Task: estimate the r²SCAN result for CoPtO2 (R-3m) (pressurized to 15 GPa).
Answer: lattice parameter along the a axis 2.765 angstrom, lattice constant c 17.68 angstrom, D_calc 12.17 g cm⁻³, average nearest-neighbor distance ⟨dNN⟩ 1.895 angstrom, shortest Co–X distance (X in the first shell) 1.869 angstrom and longest Co–neighbour distance in the first coordination sphere 1.869 angstrom
Experiment gives CoPtO2 (delafossite, R-3m) at ambient pressure a = 2.823, c = 17.808 Å (hexagonal setting, powder XRD).

Task: estimate the r²SCAN result for AlZnTa2 (I4/mmm).
Answer: out-of-plane (c-axis) ρλ product 13.39 10⁻¹⁶ Ω m²

Q: What does GGA-PBEsol give for RbCsGeBr4 (I4mm)?
A: The lowest zone-centre optic mode frequency (negative when imaginary) is 29.43 cm⁻¹.

Q: What does OFR2 give for In2AuAgZr8 (C2/m) (+3% equibiaxial strain in (001))?
A: The mean atomic volume is 21.6 Å^3/atom.

Q: What does DD-RSH-CAM give for Ga2AlP2As (I-4m2) (-1.5% biaxial strain in the (001) plane)?
A: The theoretical electronic band gap is 1.96 eV.

Q: What does LDA (VWN) give for vanadium diselenide (P6_3/mmc) (keeping the VS2 lattice)?
A: The density of states within about 0.2 eV of the Fermi energy is 0.994 states/eV per atom and the maximum local spin moment is 0.001 μ_B.

Task: estimate the HSE06 result for Cu2SrO3 (Cmmm).
Answer: mean atomic volume 13.3 Å^3/atom

Task: estimate the PET-OMat-S (machine-learned potential) result for AlMn2Fe2 (R-3m).
Answer: lowest zone-centre optic mode frequency (negative when imaginary) 208.4 cm⁻¹

Q: What does HISS give for Cd3Mg5C4 (P-43m)?
A: The transverse acoustic velocity vT in polycrystalline form is 3.277 km s⁻¹ and the elastic Debye temperature θD is 450.7 K.

Q: What does HSE06 give for ZrYF6 (Fm-3m) (keeping the ScZrF6 lattice)?
A: The density of states within about 0.2 eV of the Fermi energy is 0.615 states/eV per atom.

Q: What does GGA-PBEsol give for AlGaIn2O6 (P-6m2) (remark: doubtful)?
A: The hole effective mass mh* harmonically averaged over directions is 1.802 m0.

Task: estimate the HSE03 result for AlLa (Pm-3m).
Answer: mean atomic volume 27.5 Å^3/atom